Calculations on hcp Gd (space group P6$_3$/mmc) with B3LYP yield a Gd spin moment of 7.54 μB. When it is measured, the ordered moment is 6.44 μB (single crystal, for Gd, local 4f moment by spin density integration, below saturation at unstated measurement temperature, excludes conduction electron polarization, polarized neutron diffraction).
With vdW-DF2, we obtain for TaNi3 (space group P21/m) a V/N of 13.2 Å^3/atom. In the lab, TaNi3 (Pmmn) shows a volume of 12.22 Å³/atom (diffraction).
Calculations on demicheleite-(Br) (BiSBr) (lattice parameters and atomic positions from r2SCAN+rVV10) with DD-RSH-CAM with spin-orbit coupling yield a calculated E$_g$^dir of 2.40 eV. In the lab, BiSBr (Pnma) shows a smallest direct gap of 1.97 eV (nanostructure, diffuse reflectance).
Calculations on alpha-Sc with LAK yield a total magnetic moment per atom of 0.67 μ_B/atom.
Calculations on rutile SnO2 (space group P42/mnm) (on the r2SCAN structure) with HSE06 with spin-orbit coupling yield a calculated E$_g$^dir of 2.85 eV. Measurements on SnO2 (P42/mnm) find a band gap of 3.5 eV (rutile).
With DFT-r2SCAN, we obtain for In$_3$Lu$_5$ (space group P6$_3$/mcm) a cell parameter a of 8.807 Å and a lattice parameter c of 6.359 Å.
Calculations on In(OH)3 (space group R-3) (on the r2SCAN structure) with B3LYP yield a calculated band gap of 4.90 eV. In experiments on In(OH)3 (Im-3), the band gap is 5.17 eV.
Calculations on cryolite (AlNa$_3$F$_6$) with HSE06+D3 yield a low-frequency dielectric constant of 6.0. Measurements on it find a static permittivity of 8.13 (cryolite).
With PBE0, we obtain for calcite-type NiCO$_3$ a V/N of 9.0 Å^3/atom. Measurements on it find a volume of 8.98 Å³/atom (diffraction).
With DFT-r2SCAN, we obtain for Zn$_4$Si$_2$O$_7$(OH)$_2$·H$_2$O (space group Imm2) a cell parameter a of 8.423 Å, a b-axis length of 10.719 Å and a lattice parameter c of 5.089 Å. When Zn4Si2O7(OH)2·H2O (Imm2) is measured, a = 8.366, b = 10.714, c = 5.113 Å (70 K, diffraction, on the paper's own axes).
Calculations on hexagonal ZnS with r²SCAN0 yield a high-frequency dielectric constant ε$_∞$ of 4.88. Measurements on ZnS (phase not stated) find an electronic permittivity of 5.14 (298 K).
With r²SCAN+D4, we obtain for α-Co (space group P6$_3$/mmc) a total magnetic moment per atom of 1.74 μ_B/atom. When it is measured, the saturation moment per atom is 1.71 μB.